| compound | symmetry | case | theory | remark | result | expt. |
|---|---|---|---|---|---|---|
| Cs2AgVS4 | Fddd | on the r2SCAN+rVV10 structure | B3LYP | - | calculated direct gap E_g^dir 2.97 eV | - |
| zinc-blende BeS | F-43m, No. 216 | - | B3LYP | - | V/N 14.7 Å³ per atom | - |
| KF | Fm-3m | - | PBE | - | V/N 19.9 Å³ per atom | volume 19.11 Å³/atom (diffraction) |
| KTiO(AsO4) | Pna21 | - | HSE06+D3 | - | high-frequency dielectric constant 3.26 | - |
| Ba2GdInSe5 | Cmc21, No. 36 | - | vdW-DF2 | - | spin magnetic moment μ_S on the gadolinium atom 6.88 μ_B | - |
| Tl2CeP2S7 | P21/c, No. 14 | - | r2SCAN | - | formation energy -0.91 eV atom⁻¹ | - |
| Li2ZnGe | F-43m, No. 216 | - | vdW-DF-cx | - | formation energy -0.33 eV atom⁻¹ | - |
| alpha-MoO3 | Pnma | - | HSEsol | without LO-TO splitting | highest optical phonon frequency at Γ 1111 1/cm | highest zone-centre phonon 994 cm⁻¹ (orthorhombic alpha, powder, micro-Raman) |